Simulation summary

PBE+D3(BJ) gives trigonal S2Se2SnV in P-3m1, #164 a density of 5.175 g/cm³, a mean distance to the nearest neighbour of 2.549 Å, a lattice constant a of 3.573 Å, a lattice constant c of 11.37 Å and a mean distance from the Sn site to its 6 nearest neighbours of 2.668 Å. DFT-PBEsol predicts that orthorhombic AlAs4Sc2Y in Pmmm, #47 (at 5 GPa) has a volume of 19.5 Å³/atom. SevenNet-0 (machine-learned potential) gives tetragonal BaCo2O6Zr in P4/mmm, #123 a bulk modulus of 135 GPa. vdW-DF-C09 gives Mo3Co in P4/mmm a density of states within about 0.2 eV of the Fermi level of 1.237 states/eV per atom, a mean Fermi velocity of 3.371 10⁵ m/s, a spin polarisation near the Fermi level of -16.59 % and a largest spin moment on one atom of 1.176 μB. DFT-PBEsol gives cubic BaO3Sn in Pm-3m, #221 a volume of 14.0 Å³/atom. In the lab, BaO3Sn (Pm-3m) shows a volume of 13.87 Å³/atom (diffraction). DFT-PBEsol gives tetragonal KLaO6Zr2 in I-42m, #121 a lattice constant a of 5.711 Å, a lattice constant c of 8.391 Å, a density of 5.540 g/cm³, a mean distance to the nearest neighbour of 2.193 Å, a shortest distance from O to its first shell of neighbours of 2.091 Å and a longest distance from O to its first shell of neighbours of 2.098 Å. DFT-PBE gives orthorhombic CoLaP4 in Pbam, #55 a volume of 18.0 Å³/atom. DFT-PBE gives orthorhombic Al5Cu5Ni2Zr in Imm2, #44 a formation energy of -0.36 eV/atom. PET-OMAD-S+D3(BJ) (machine-learned potential) gives rhombohedral SbSe3Sr in R-3, #148 a formation energy of -0.73 eV/atom. MACE-MPA-0 (machine-learned potential) gives ZnGeCl6 in R-3 a lowest optical phonon at the zone centre (negative if imaginary) of 49.00 cm⁻¹. revPBE predicts that rhombohedral Sb in R-3m (+3.6% biaxial strain in the (0001) plane, other dimensions held) (remark: doubtful) has a density of states within about 0.2 eV of the Fermi level of 0.059 states/eV per atom. MACE-MPA-0 (machine-learned potential) gives tetragonal AsBiK6 in P4/mmm, #123 a formation energy of -0.30 eV/atom.